With HSE06, we obtain for intermetallic SrAg5 (space group F-43m) a density of states within about 0.2 eV of the Fermi level of 0.398 states/eV per atom.
Calculations on Ba3Sc2ZrS5O4 (space group P1) with PBEsol (remark: doubtful: the cell and its end members may not have kept one structure) yield an energy of mixing from Ba3Sc2ZrO9 and Ba3Sc2ZrS9 in the P-3m1 structure of -116.1 meV/atom.
With r2SCAN, we obtain for Y4HfZrN6 (space group C2/m) (-1.2% biaxial strain in the (001) plane) a lattice constant a of 5.759 Å, a lattice constant b of 10.02 Å, a lattice constant c of 5.854 Å, a density of 7.397 g/cm³, a mean distance to the nearest neighbour of 2.315 Å and a shortest distance from N to its first shell of neighbours of 2.267 Å.
With r2SCAN+SOC, we obtain for TaWSi2C4 (space group P3m1) a formation energy of 0.03 eV per atom.
Calculations on intermetallic TaIrRhAl (space group I-4m2) with PBEsol yield an elastic constant C13 of 201.4 GPa, an elastic constant C33 of 399.1 GPa, an elastic constant C44 of 88.30 GPa, a Drude plasma energy (mean over directions) of 3.380 eV, a Drude plasma energy (in the basal plane) of 2.452 eV and a Drude plasma energy (along c) of 4.717 eV.
Calculations on intermetallic Ba2PtAl2 (space group R-3m) with HSE06 yield a volume of 33.7 Å³ per atom.
Calculations on cadmium lithium vanadium oxide (CdLiVO4) (space group Cmcm) (at 5 GPa) with r2SCAN yield a static dielectric constant of 8.8.
With PBEsol, we obtain for intermetallic Y2ZrZn (space group P4mm) a bulk modulus of 59 GPa.
With PBEsol, we obtain for Sr2As2O2S3 (space group C2/m) (remark: without LO-TO splitting) a highest zone-center phonon frequency of 699 cm⁻¹.
With PET-OMat-S (machine-learned potential), we obtain for LaPtNiSn (space group R3m) a shear modulus (Hill average) of 29.73 GPa, a Young's modulus (Hill average) of 79.83 GPa, an elastic constant C11 of 145.2 GPa, an elastic constant C12 of 77.68 GPa, an elastic constant C13 of 54.42 GPa and an elastic constant C33 of 111.6 GPa.
With r2SCAN, we obtain for intermetallic LaAuAl (space group P-62m) a density of 8.594 g/cm³, a mean distance to the nearest neighbour of 2.914 Å, a lattice constant a of 7.550 Å, a lattice constant c of 4.260 Å and a mean distance from the Au site to its first shell of neighbours of 2.985 Å.
Calculations on wolframite-type ScTaO4 (+2% uniaxial strain along [100]) with r2SCAN yield a volume of 11.7 Å³ per atom.
With B3PW91, we obtain for manganese sulfide (MnS) (space group Cmc21) a net magnetic moment of 0.00 μB per atom.
With PBEsol, we obtain for titanium zirconium germanide (TiZrGe) (space group I4/mmm) (remark: without LO-TO splitting) a highest zone-center phonon frequency of 273 cm⁻¹.
Calculations on W3ZrTi2N6 (space group P4/mmm) with LDA yield a density of states within about 0.4 eV of the Fermi level of 0.548 states/eV per atom.
With BLYP, we obtain for CaCu2SiS4 (space group I-42m) (+1.6% uniaxial strain along [100]) an energy relative to the unstrained cell of 0.734 meV/atom and a uniaxial stress, positive in tension of 0.727 GPa.
Calculations on intermetallic LaCdGa2Al (space group I-4m2) with PBEsol yield an elastic constant C33 of 121.4 GPa, an elastic constant C44 of 39.86 GPa, a Drude plasma energy (mean over directions) of 4.009 eV, a Drude plasma energy (in the basal plane) of 3.779 eV, a Drude plasma energy (along c) of 4.433 eV and a resistivity times mean free path, ρλ (mean over directions) of 17.64 10⁻¹⁶ Ω m².
With PBEsol, we obtain for lithium beryllium silicide (Li2BeSi) (space group F-43m) a volume of 11.6 Å³ per atom.
Calculations on magnesium cadmium mercury selenide (Mg2CdHgSe4) (space group Pm) with SevenNet-0 (machine-learned potential) yield a lowest optical phonon at the zone centre (negative if imaginary) of 26.61 cm⁻¹.
With optB88-vdW, we obtain for intermetallic Ni2Co3Pd (space group P-6m2) (-1.5% biaxial strain in the (11-20) plane) a density of states within about 0.2 eV of the Fermi level of 1.107 states/eV per atom, a spin polarisation near the Fermi level of -71.94 % and a largest spin moment on one atom of 1.740 μB.
With MACE-MPA-0 (machine-learned potential), we obtain for HfGeO4 (space group Pmn21) (remark: without LO-TO splitting) a highest zone-center phonon frequency of 801 cm⁻¹.
With SevenNet-l3i5 (machine-learned potential), we obtain for CoBiS (space group Pmn21) (+1.5% biaxial strain in the (010) plane) (remark: without LO-TO splitting) a highest zone-center phonon frequency of 266 cm⁻¹.
Calculations on tin sulfide (SnS2) (space group Pa-3) with r2SCAN+rVV10 yield a volume of 25.8 Å³ per atom.
With vdW-DF-cx, we obtain for intermetallic LiZrIrPb (space group F-43m) (remark: without LO-TO splitting) a highest zone-center phonon frequency of 380 cm⁻¹.
Calculations on MgGeO3 (space group Cmcm) (on the lattice of MgSiO3) with HSE06 yield a calculated smallest direct gap of 6.189 eV. In the lab, unstrained MgGeO3 (Pbca) shows an optical gap of 5.68 eV (polycrystal, 295 K, diffuse reflectance).
Calculations on potassium lanthanum oxide (KLaO2) (space group R3m) with WC (remark: doubtful: it includes the strain energy of another functional's geometry) yield a formation energy of -2.63 eV per atom.
With GFN1-xTB (tight binding), we obtain for Al6P5As (space group C222) (at 3 GPa) a volume of 20.6 Å³ per atom.
With rev-vdW-DF2, we obtain for molybdenum sulfide (MoS3) (space group P4/ncc) a formation energy of -0.47 eV per atom. In experiments on MoS3 (phase not stated), the formation enthalpy is -0.663 eV/atom (298 K).
With MACE-MPA-0 (machine-learned potential), we obtain for intermetallic Pt2CdAl (space group P4/mmm) a shear modulus (Hill average) of 45.52 GPa, a Young's modulus (Hill average) of 123.3 GPa, an elastic constant C11 of 204.4 GPa, an elastic constant C12 of 108.2 GPa, an elastic constant C13 of 117.3 GPa and an elastic constant C33 of 180.8 GPa.
With ωB97X, we obtain for cubic KTaO3 (+1.5% uniaxial strain along [110]) a calculated band gap of 8.45 eV. Experiment gives KTaO3 (Pm-3m) a band gap of 3.5 eV (n-type).
Calculations on AgMnCdAlO4 (space group I-4) with PBEsol yield a bulk modulus of 121 GPa.
Calculations on intermetallic Fe7Al2 (space group P-3m1) (at 9 GPa) with MEAM (force field) yield a lowest optical phonon at the zone centre (negative if imaginary) of 113.5 cm⁻¹.